Computed values

1. alpha-quartz-type BPO4: PBEsol volume 9.7 Å³ per atom [experiment: volume 9.48 Å³/atom (diffraction)]
2. AgInCl4 (C2/m, #12): PBE+D3(BJ) shortest distance from In to its first shell of neighbours 2.477 Å, longest distance from In to its first shell of neighbours 2.607 Å
3. 2H-SiC (P63mc), started as wurtzite: PBE calculated smallest direct gap 3.942 eV [experiment: SiC (3C, F-43m): smallest direct gap 6.0 eV (298 K)]
4. HgZnS2 (P6_3mc, #186): Stillinger-Weber (force field) bulk modulus 87 GPa